Simulation summary

Crystal; Space group; Case; experiment; Method; Remark; Result
B20 NiSi; P213; -1.2% uniaxial strain along [111]; unstrained NiSi (Pnma): volume = 12.10 Å³/atom (diffraction); LDA; -; V/N 10.8 Å³/atom
alpha-dibismuth tritelluride; -; uniaxially strained by +3% along [11-20]; unstrained Bi2Te3 (R-3m): smallest direct gap = 0.18 eV; RS-DDH; -; calculated minimum direct energy gap 0.480 eV
TaWIr6; P-6m2; -; -; HSE06; -; density of electronic states g(E) within roughly 0.2 eV on either side of the Fermi level 0.341 states/eV per atom
CrMo4; R-3m; -; -; HSE06; without LO-TO splitting; top zone-centre optical mode 279 1/cm
Na2InSbI3Br3; P1; -; -; PBEsol; -; heat of formation -0.99 eV atom⁻¹
Rb2HgGeSe4; I-42m; -0.5% (100) biaxial strain; -; PET-OMat-S (machine-learned potential); -; "strain energy per atom 0.218 meV atom⁻¹; direction-averaged in-plane stress σ_ip (positive for tension) -0.228 GPa"
ordered In0.5Ga0.5As0.75Sb0.25; P3m1; -0.5% (0001) biaxial strain; -; PET-OMat-S (machine-learned potential); without LO-TO splitting; top zone-centre optical mode 234 1/cm
Sr3Ti2SnO9; P-3m1; ε = -3.6% along [11-20], all other strain components zero; -; r2SCAN+rVV10; -; "strain energy per atom 17.99 meV atom⁻¹; uniaxial stress (tension positive) -13.49 GPa"